| compound | symmetry | experimental value | theory | remark | formation energy from the elements [eV per atom] |
|---|---|---|---|---|---|
| BaClBr | P4/nmm | - | SCAN | doubtful: it includes the strain energy of another functional's geometry | -2.8 |
| calcium hydride chloride (CaHCl) | P63/mmc, no. 194 | CaHCl (P4/nmm): formation enthalpy -504.2 kJ/mol (at 298 K) | PW91 | doubtful: it includes the strain energy of another functional's geometry | -1.6 |